Computed values

Formula & Symmetry & Case & observed & Method & Remark & Result \\
\hline
VPt₃ intermetallic & P2₁/m & - & VPt3 (Pm-3m): volume = 14.49 Å³/atom (diffraction) & PBEsol & - & atomic volume 14.4 A^3/atom \\
CaY₄Rh₅ intermetallic & P4/mmm & (110)-oriented surface, 9.6 Å film & - & HSE06 & - & workfunction 3.46 eV \\
ordered CdSe₀.₇₅Te₀.₂₅ & R3m & (112̄0)-oriented surface, 6.6 Å film & - & PBEsol & - & calculated Eg^dir 1.441 eV \\
PtAu2Zn & P4/mmm & Ni substituting for Au, 1 in 16 & - & HSE06 & - & energy of substitution 0.21 eV \\
Mg6Rh2Pt & P-3m1 & Cu substituting for Rh, 1 in 8 & - & MACE-MPA-0 (machine-learned potential) & - & energy of substitution 1.06 eV \\
magnesium zinc oxide (MgZn₅O₆) & C2/m & (100)-oriented surface, 12.8 Å film & - & PBEsol & - & calculated bandgap energy 1.01 eV \\
silver lead manganese chloride (Ag₂PbMnCl₆) & R3̄ & neutral missing Ag atom, 30-atom cell & - & PBEsol+DMFT & - & largest persistent d-electron local moment in the paramagnet 4.857 μB; largest instantaneous d-shell magnetic moment 4.871 μB \\
SmAgPb & P63mc & - & - & r2SCAN & doubtful & mean density of states in a window of roughly ±0.2 eV centred on EF 1.843 states/eV per atom \\
MgY₂Ga₂ intermetallic & P4/mbm & (100)-oriented surface, 7.3 Å film & - & HSE06 & - & workfunction 3.25 eV \\
Zr₃Ni intermetallic & Cmcm & (110)-oriented surface, 12.3 Å film & - & r2SCAN & - & workfunction 3.42 eV \\
iron cobalt germanide (Fe₅Co₆Ge) & Immm & neutral missing Fe atom (site 1 of 3), 24-atom cell, from the pure elements & - & MACE-MPA-0 (machine-learned potential) & - & E_form 1.74 eV \\
MnFe5Co6 & Immm & neutral Mn-on-Co antisite (next to 6 Fe and 2 Mn), 24-atom cell, from the pure elements & - & HSE06 & doubtful: it includes the strain energy of another functional's geometry & E_form 2.05 eV \\
CoPt & P4/nmm & (001) surface, 14.4 Å film & - & HSE12s & - & workfunction 5.32 eV \\
Ge₃Si₂Sn & P6₃mc & neutral missing Ge atom (next to 4 Si), 36-atom cell, from the pure elements & - & LDA & doubtful: it includes the strain energy of another functional's geometry & E_form 2.57 eV \\
NbO2 & P-1 & (100) surface, 8.3 Å film & - & r2SCAN & - & workfunction 4.06 eV \\
barium rhodium antimonide (BaRh₂Sb) & R3̄m & - & - & PBEsol & - & compression modulus 69 GPa \\
Al₃As₂P & I4̄m2 & neutral P interstitial, 30-atom cell, from the pure elements & - & HSE06 & doubtful: it includes the strain energy of another functional's geometry & E_form 3.55 eV \\
scandium hafnium tin carbide (Sc₃HfSn₂C₂) & P3m1 & - & - & r2SCAN & - & atomic volume 18.0 A^3/atom \\
zirconium indium nitride (Zr₄In₂N) & I4₁/amd & (101)-oriented surface, 8.7 Å film & - & HISS & - & workfunction 3.38 eV \\
Ca₃Ni₂Sn₄ intermetallic & C2/m & (010)-oriented surface, 9.1 Å film & - & PBEsol & - & workfunction 3.89 eV \\
copper zinc germanide (Cu₁₄ZnGe) & Amm2 & neutral missing Cu atom (site 4 of 7), 48-atom cell & - & HSE06 & - & mean density of states in a window of roughly ±0.4 eV centred on EF 0.232 states/eV per atom \\
titanium niobium aluminum carbide (Ti₃Nb₂Al₂C₃) & R3m & neutral missing C atom (site 3 of 3), 40-atom cell & - & r2SCAN & - & average outward displacement of the defect's nearest neighbors 0.046 Å; greatest distance moved by any host atom 0.065 Å \\
Mg₃SeTe₂ & Cm & - & - & LAK & - & calculated bandgap energy 3.07 eV \\
chromium boride (CrB₂) & R3̄m & (112̄0)-oriented surface, 4.3 Å film & CrB2 (P6/mmm): work function = 3.36 eV (thermionic constant term, thermionic emission) & PBEsol & - & workfunction 5.22 eV \\